r²SCAN predicts that Ru2Os5B4 (R-3m) has a bulk modulus of 368 GPa.

PBEsol+DMFT at 1200 K gives rock-salt CoO (Fm-3m) (double counting: following, kelvin: 1200) a magnetic-ion contribution to the states at the poorer edge of the DMFT gap (0 if there is no gap or a wide band sets it) of 0.0 %.

r2SCAN+rVV10 predicts that TlHgInTe4 (I-4) has a cell volume per atom of 35 Å³ per atom.

r2SCAN+U gives Rb2FePdF6 (I4/mmm) a largest local moment of 3.37 μB and a saturation magnetization of 0.15 T.

HSE06+D3 predicts that PbIF (P4/nmm) has a calculated energy gap of 2.5 eV.

r2SCAN with independent particles and HSE06's gap, where absorption reaches 1 per μm predicts that beta-lithium phosphate (gap: HSE06, wavelength: 589, thickness: 500) (remark: by direct transitions alone, 0.76 eV above the indirect gap) has an absorption onset (α = 1 μm⁻¹) of 8.77 eV.

PBEsol+DMFT at 600 K with a fixed double counting gives CsNi2Se2 (I4/mmm) (double counting: fixed, kelvin: 600) a magnetic-ion contribution to the states at the poorer edge of the DMFT gap (0 if there is no gap or a wide band sets it) of 0.0 %.

GGA-PBEsol gives YbSbO4 (P2/c) a PBEsol Eg of the non-f bands at the Hubbard-I valence of 2.6 eV.

DD-r2SCANH with spin-orbit coupling gives TlBaLuF6 (P-6) a lowest direct band-to-band transition energy minus band gap in DD-r2SCANH of 0.00 eV.

r²SCAN gives V2CrBC2 (Cmcm) a D_calc of 5.99 g/cm³, an energy above the convex hull of competing phases of 9 meV/atom, an atomization energy per atom of 6.25 eV atom⁻¹ and a DOS(EF) of 0.43 per eV per atom.

r2SCAN+U+rVV10 predicts that yttrium manganite (P2_1/m) has a calculated energy gap of 1.8 eV. Experiment gives YMnO3 (hexagonal, P63cm) an optical gap of 1.28 eV (single crystal, 298 K, absorption edge).

r²SCAN gives Fe4O5 (Cmcm) a cell volume per atom of 10 Å³ per atom. In experiments on Fe4O5 (Cmcm), the volume is 9.94 Å³/atom (diffraction).